DFT results

β-gallium selenide [P6₃/mmc], freestanding sheet, 2 layers thick by DFT (LDA) => ionization potential (IP) 5.7 eV [experiment: GaSe (P-6m2): ionisation energy 5.4 eV (ultraviolet photoemission in ultrahigh vacuum)]